Simulation summary

PET-OMAD-S (machine-learned potential) predicts that NbZrSrBaO6 (space group P4mm) (biaxial ε∥ = +1.2%, (100) plane) has an energy relative to the unstrained cell of 4.402 meV/atom and a mean in-plane stress, positive in tension of 4.176 GPa. PBE predicts that Ag8LuCsSb4 (space group C2/m) has a volume of 24 Å³ per atom. r2SCAN+rVV10 predicts that SnPb (space group R-3m) (initial structure: CuPt type) has an energy of formation of 0.1 eV per atom. PBE gives In2GaAl2P5 (space group Cm) (-3% biaxial strain in the (001) plane, other dimensions held) a mean distance to the nearest neighbour of 2.372 Å, a shortest distance from Al to its first shell of neighbours of 2.326 Å and a longest distance from Al to its first shell of neighbours of 2.364 Å. LDA predicts that a sheet of SnGeSeTe (-0.8% uniaxial strain in its plane, at right angles to a shortest lattice vector) has an energy relative to the unstrained cell of 0.199 meV/atom and a uniaxial stress, positive in tension of -0.153 N/m. PBE gives Al3Ga2BP6 (space group P3m1) a volume of 19 Å³ per atom. PW91 predicts that B2 AlCo (space group Pm-3m) has a density of states within about 0.2 eV of the Fermi level of 0.400 states/eV per atom. PBEsol gives ordered Al0.5Ga1.5O3 (space group R3) (biaxial ε∥ = +1.6%, (10-10) plane) a volume of 10 Å³ per atom. PBEsol predicts that AlIn2Y2N5 (space group R-3m) has a hole mass (harmonic mean over directions) of 0.622 m_e. MACE-MPA-0 (machine-learned potential) gives Pd3CoSi4 (space group Pm) (remark: without LO-TO splitting) a top optical phonon of 355 cm⁻¹. PBEsol gives Sn3Ag12Sb (space group Pmm2) (uniaxial strain ∥ [100]: +0.5%) a calculated band gap of 0.0 eV. r2SCAN predicts that B3N2P (space group Imm2) (uniaxial strain ∥ [100]: -1.6%) has a volume of 8 Å³ per atom. SevenNet-l3i5 (machine-learned potential) predicts that LiZnPS4 (lithium zinc thiophosphate) (space group I-4) (biaxial ε∥ = -3%, (001) plane) has a volume of 21 Å³ per atom. In the lab, unstrained LiZnPS4 (I-4) shows a volume of 20.96 Å³/atom (diffraction). PBE gives WVO4 (space group Pmma) (+1% uniaxial strain along [100]) a density of states within about 0.4 eV of the Fermi level of 0.514 states/eV per atom, a spin polarisation near the Fermi level of 30.49 %, a largest spin moment on one atom of 1.407 μB, an energy relative to the unstrained cell of 0.162 meV/atom and a uniaxial stress, positive in tension of 0.307 GPa. r2SCAN+rVV10 predicts that Na3PaF8 (sodium octafluoroprotactinate(V)) (space group I4/mmm) (uniaxially strained by +2.4% along [001], zero transverse strain) has a calculated smallest direct gap of 4.965 eV. PBE gives rock-salt yttrium bismuthide (space group Fm-3m) a density of states within about 0.2 eV of the Fermi level of 0.150 states/eV per atom and a mean Fermi velocity of 6.940 10⁵ m/s.